PBE0@PBE run on NaCl-type CdS finished: computed band-gap energy = 1.81 eV; vs measured: CdS (hexagonal (greenockite)): band gap = 2.42 eV (direct)
PBE run on Li₂NbO₆Ta (R3̄, no. 148), +1.5% [11̄00] uniaxial strain finished: atomic volume = 10.9 Å³ per atom
MACE-MPA-0+D3(BJ) (machine-learned potential) run on BiLaO₆Sc₂ (R3, no. 146) finished: elastic stiffness constant C44 = 61.44 GPa
optB88-vdW run on BiCl₄Li (C2/m, no. 12) finished: bulk modulus K = 24 GPa
PBE+rVV10L run on PtS₈Sn₃ (P3̄m1, no. 164) finished: harmonic average of the effective mass of holes over crystal directions = 1.984 m0
PBEsol run on rock-salt PbSe finished: computed band-gap energy = 0.17 eV; vs measured: band gap = 0.27 eV (approximate)
PBEsol run on ClKNNb (P6̄m2, no. 187) finished: formation energy = -0.60 eV per atom
LDA run on hexagonal Ge2Bi2Te5 (P-3m1), -0.5% biaxial strain in the (0001) plane finished: computed band-gap energy = 0.35 eV
LDA run on MgZn3O4 (P3m1) finished: lattice parameter a = 3.213 Å, c = 10.25 Å, crystallographic density D_x = 5.155 g cm⁻³, average nearest-neighbor distance ⟨d_NN⟩ = 1.950 Å, distance from oxygen to the closest atom in its first coordination shell = 1.941 Å, distance from O to its farthest first-shell neighbor = 1.963 Å
r2SCAN run on Gd2O3 (P-4m2) (remark: without LO-TO splitting) finished: maximum zone-center phonon frequency (no LO-TO splitting) = 566 1/cm; vs measured: Gd2O3 (Ia-3): highest zone-centre phonon = 569 cm⁻¹ (powder, Raman)
PBE run on CoSe (P6₃/mmc, no. 194) finished: atomic volume = 14.6 Å³ per atom; vs measured: volume = 15.12 Å³/atom (diffraction)
Stillinger-Weber (force field) run on ordered ZnS₀.₅Se₀.₅ (P3m1, no. 156), (0001) biaxial strain, ε_∥ = +2%, ε_⊥ = 0 finished: E(ε) − E(0) = 9.415 meV atom⁻¹, mean in-plane stress (negative in compression) = 3.401 GPa
rev-vdW-DF2 run on I₂MoP₂V (P6̄m2, no. 187), at a pressure of 1 GPa finished: mean density of states in a window of roughly ±0.2 eV centred on E_F = 0.924 states/eV per atom, near-E_F spin polarization = 53.45 %, highest spin moment of any atom = 1.456 Bohr magnetons
PET-OMAD-S (machine-learned potential) run on MoO₆Te (P4mm, no. 99) finished: atomic volume = 14.3 Å³ per atom
PBEsol run on In3GaAl3As7 (R3m) finished: formation energy = -0.29 eV per atom
PBE run on SnZnSe2 (P4/mmm) finished: mean density of states in a window of roughly ±0.2 eV centred on E_F = 0.483 states/eV per atom, avg. Fermi velocity v_F = 5.563 10⁵ m/s
PBEsol run on Cd₃S₅SeZn₃ (Cm, no. 8) finished: electron effective mass m* = 0.13 m0
PBE+U run on MnB2SnO6 (R-3) finished: net spin moment = 0.00 μB per atom; vs measured: saturation moment per atom = 0.502 μB (powder, in a saturating field, 1.8 K, saturation magnetization in fields up to 14 T)
LDA run on B₂CoFe (Amm2, no. 38) finished: mean density of states in a window of roughly ±0.2 eV centred on E_F = 0.676 states/eV per atom, avg. Fermi velocity v_F = 1.844 10⁵ m/s, highest spin moment of any atom = 0.000 Bohr magnetons, near-E_F spin polarization = -30.11 %
PBEsol run on BMnNb (Fmmm, no. 69) finished: atomic volume = 11.1 Å³ per atom
MACE-MPA-0 (machine-learned potential) run on CdTe finished: formation energy = -0.49 eV per atom; vs measured: formation enthalpy = -22.1 kcal/mol (zincblende)
PBE run on Ba₂BiO₆Ta (Amm2, no. 38) (remark: doubtful) finished: harmonic average of the effective mass of holes over crystal directions = 0.251 m0
vdW-DF-cx run on SbGaSe2Te (Cm), -1% biaxial strain in the (100) plane finished: mean density of states in a window of roughly ±0.2 eV centred on E_F = 0.322 states/eV per atom
PET-OMat-S (machine-learned potential) run on NbTiMoN3 (Amm2), -1.6% biaxial strain in the (001) plane finished: E(ε) − E(0) = 12.36 meV atom⁻¹, mean in-plane stress (negative in compression) = -12.16 GPa